Calculated properties

According to DFT (PBEsol), a (1 1 0)-oriented Na2HF surface in #123 (9.4 Å thin film) has a surface energy of 0.25 J/m2.
According to DFT (PBEsol), Zn substituting for Al in AlCu in R-3m (1 in 16) has a lattice constant a of 2.742 Å, a lattice constant c of 12.22 Å, a mean distance from the doped site to its 12 nearest neighbours of 2.658 Å and a change in volume per atom of -0.449 %.
Experimentally, InAs (F-43m) has a formation enthalpy of -58.6 kJ/mol (298 K). At the PET-OMat-S (machine-learned potential) level, B1 InAs shows an energy of formation of -0.03 eV/atom.
At the PBE+D3(BJ) level, a sheet of CuC2N2S2 in #2 (2L) (remark: not the ground state; doubtful) shows a largest spin moment on one atom of 0.434 μB.
According to rev-vdW-DF2, HfN in #194 has a density of states within about 0.4 eV of the Fermi level of 0.234 states/eV per atom.
In experiments on MgZnO2 (alloy, P63mc), the band gap is 4.5 eV (film). At the optB88-vdW level, MgZnO2 in #26 shows a calculated smallest direct gap of 2.279 eV.
According to DFT-LDA, a sheet of hexagonal graphite (C) (2L) has a cleavage energy of 0.17 J/m2.
According to DFT-LDA, a nitrogen substitutional on oxygen (10-fold site) in HfZrO4 in #115 (3.12% N doping) has a lattice constant a of 3.557 Å, a lattice constant c of 5.079 Å, a mean distance from the doped site to its 10 nearest neighbours of 2.418 Å and a change in volume per atom of 0.384 %.
At the PET-OMat-S (machine-learned potential) level, P substituting for S in 1T-TaS2 in P-3m1 (1 in 18) (remark: doubtful: it includes the strain energy of another functional's geometry) shows a substitution energy of 1.28 eV.
At the DFT (PBE) level, the (100) surface of GaAl2As3 in Imm2 (10.2 Å film) shows an electron affinity of 4.36 eV.
According to DFT (r2SCAN), a (11-20)-oriented MoP surface in #194 (12.9 Å thin film) has a surface energy of 1.78 J/m2.
Experiment gives SnO (P4/nmm) an optical gap of 4.2 eV (nanostructure, 1 layer, electron energy-loss onset). According to DFT-LDA, a sheet of SnO in Pmn21 (3 layers) has a calculated band gap of 1.78 eV.
At the WC level, a (0001)-oriented AuCu3O2 surface in #166 (8.7 Å thin film) shows an electron affinity of 5.21 eV.
At the SevenNet-l3i5 (machine-learned potential) level, BeGeAs2 in #160 shows a bulk modulus of 73 GPa.
At the DFT (PBEsol) level, the (100) surface of Pt2GeSi in Pmn21 (5.5 Å film) shows a density of states within about 0.2 eV of the Fermi level of 0.472 states/eV per atom.
According to DFT (PBEsol), the (001) surface of HfVO4 in P21/c (15.3 Å film) has a net moment of 0.17 μB/atom.
According to HSEsol, a gold substitutional on cadmium (site 1 of 5) in Cd5ZnSSe5 in #8 (10% Au doping) (remark: doubtful) has a net spin moment of the cell of 0.000 μB and a largest spin moment on one atom of 0.000 μB.
At the PET-OMat-S (machine-learned potential) level, a neutral Cu-on-Co antisite in CoNiCu in P3m1 (27-atom cell, from the pure elements) shows a defect formation energy of 0.06 eV.
At the rSCAN level, an antimony substitutional on tellurium in Li5GaN2Te in #123 (site fraction 1/4) (remark: doubtful) shows a net spin moment of the cell of 1 μB.
At the DFT-LDA level, a (11-20)-oriented MnCo surface in #187 (7.3 Å thin film) (remark: doubtful: it includes the strain energy of another functional's geometry) shows a surface energy of 4.18 J/m2.
At the PW91 level, FeB-type TiSi shows a density of states within about 0.4 eV of the Fermi level of 0.426 states/eV per atom.
At the DFT (PBE) level, CsCuCl2Br in Cmcm (remark: doubtful: it includes the strain energy of another functional's geometry) shows an energy of formation of -1.16 eV/atom.
At the SevenNet-0 (machine-learned potential) level, the (001) surface of Ta2VC3 in Immm (9.2 Å film) shows a surface energy of 2.96 J/m2.
At the DFT (PBE) level, a neutral Zr interstitial in Hf3ZrO8 in Pmm2 (24-atom cell, from the pure elements) shows a defect formation energy of 3.77 eV.